| compound | symmetry | system | functional | remark | result | experiment |
|---|---|---|---|---|---|---|
| In$_{3}$Ga$_{2}$P$_{2}$As$_{3}$ | R3m, no. 160 | biaxially strained by +1% in the (0001) plane, cell otherwise fixed | DFT (PBEsol) | - | strain energy 2.324 meV atom⁻¹; mean in-plane stress (negative in compression) 1.456 GPa | - |
| NbVWS8 | Cm | at 2 GPa | r²SCAN+D3(BJ) | - | volume 25.1 Å³/atom | - |
| CoSe | P63/mmc | +0.5% uniaxial strain along [0001] | DFT-LDA | doubtful | mean magnitude of the group velocity on the Fermi surface 3.240 10⁵ m/s | - |
| TiCoSi | Pnma, no. 62 | under uniaxial strain of -1.5% in the [010] direction | DFT (PBE) | - | strain energy 2.006 meV atom⁻¹; uniaxial normal stress (compression negative) -2.960 GPa | - |
| strontium manganite | Pm$\bar{3}$m, no. 221 | - | DFT (PBEsol) | not the ground state | D$_{calc}$ 5.814 g cm⁻³; nearest-neighbor distance averaged over all atoms 2.052 Å; a-axis length 3.790 Å; avg. NN distance at the Mn site (6 neighbors) 1.895 Å | a = 3.799 Å (polycrystal, 95.8% dense, 170 K, X-ray diffraction) |
| MgZnO$_{2}$ | I4$_{1}$/amd, no. 141 | - | GLLB-SC | - | calculated E$_{g}$ (direct) 4.868 eV | MgZnO2 (alloy, P63mc): band gap = 4.5 eV (film) |
| Ta5C3Si2 | C2/m | at 3 GPa | PET-OMAD-S (machine-learned potential) | - | volume 12.8 Å³/atom | - |
| rock salt zirconium nitride | Fm$\bar{3}$m, no. 225 | - | vdW-DF-cx | - | volume 11.9 Å³/atom | volume = 11.99 Å³/atom (diffraction) |
| Pb$_{2}$TiNbO$_{6}$ | P4/mmm, no. 123 | - | DFT-LDA | - | density of states N(E) averaged over approximately E$_{F}$ ± 0.2 eV 0.245 states/eV per atom | - |
| InGaPAs | Cm, no. 8 | (001)-plane biaxial strain: -0.75% | DFT (PBE) | - | calculated E$_{g}$ (direct) 0.149 eV | - |
| CdZn$_{7}$O$_{8}$ | Amm2, no. 38 | - | AM05 | - | CBM effective mass 0.12 m0 | - |
| LaAg$_{2}$ | Imma, no. 74 | (010)-plane biaxial strain: +2% | DFT (PBEsol) | - | longest La–neighbour distance in the first coordination sphere 3.519 Å; out-of-plane strain ε$_{⊥}$ for the (010) orientation -2.878 % | - |
| Sn3Te2 | P21/m | - | r2SCAN meta-GGA | - | density of states N(E) averaged over approximately E$_{F}$ ± 0.2 eV 0.297 states/eV per atom | - |
| hexagonal CdH$_{2}$O$_{2}$ | - | under uniaxial strain of +4.5% in the [11$\bar{2}$0] direction | HSE06@PBE | - | calculated E$_{g}$ (direct) 3.669 eV | - |
| VWN$_{2}$ | R$\bar{3}$m, no. 166 | under an applied pressure of 20 GPa | r2SCAN meta-GGA | doubtful | calculated E$_{g}$ 0.00 eV | - |
| ScInN2 | R-3m | +3% biaxial strain in the (10-10) plane | DFT (PBEsol) | doubtful | strain energy 23.87 meV atom⁻¹ | - |